Calculated properties

Compound & Symmetry & Case & Functional & Remark & Result & measured \\
\hline
boron nitride & P-6m2 & two-dimensional structure, 2L & HSE06 hybrid DFT & - & theoretical VBM–CBM gap 5.7 eV & BN (P-6m2): optical gap 5.83 eV (film, 1 layer, UV-vis absorption) \\
ordered Sn0.25Ge0.25Si0.5O2 & C2 & substitutional antimony impurity at the germanium site, site fraction 1/4 & PBE0 & doubtful & theoretical widest DOS gap near the Fermi level EF 2.709 eV & - \\
Co3Al4 & C2/m & - & DFT (PBE) & doubtful: it includes the strain energy of another functional's geometry & ΔEf -0.2 eV atom⁻¹ & - \\
CsNaPdI2Br4 & I-4m2 & - & DFT (PBEsol) & doubtful: the cell and its end members may not have kept one structure & enthalpy of mixing ΔH_mix from the I4/mmm end members Cs2PdI2Br4 and Na2PdI2Br4 6.197 meV/atom & - \\
Al2GaSb3 & Cc & - & PET-OMAD-S (machine-learned potential) & - & volume per atom 29 Å3/atom & - \\
InGaZnO4 & R3m & (11-20) surface, 8.2 Å film & DFT (PBEsol) & - & ionization energy 6.0 eV & - \\
Cd2ZnTe3 & I-4m2 & (100) face, 4.5 Å slab & DFT (PBEsol) & - & surface energy σ 0.3 J m⁻² & - \\
HfNi4P2 & P4_2/mnm & - & r2SCAN meta-GGA & - & N(E) within ~0.4 eV of EF 0.647 states/eV per atom & - \\
zinc blende beryllium selenide & - & - & HSE06 hybrid DFT & - & theoretical widest DOS gap near the Fermi level EF 3.554 eV; theoretical occupied-unoccupied gap 3.554 eV & band gap 4.2 eV \\
D03 Fe3Ga & Fm-3m & (110) face, 4.0 Å slab & r2SCAN meta-GGA & - & total magnetic moment per atom 2.1 Bohr magnetons per atom & - \\
t-zirconium dioxide & - & (100) face, 9.0 Å slab & PBE0@PBE & - & theoretical VBM–CBM gap 5.6 eV & bulk ZrO2 (tetragonal, P42/nmc): band gap 5.8 eV \\
Ti3CN2 & P-3m1 & (10-10) surface, 5.2 Å film & DFT (PBEsol) & - & work function 3.8 eV & - \\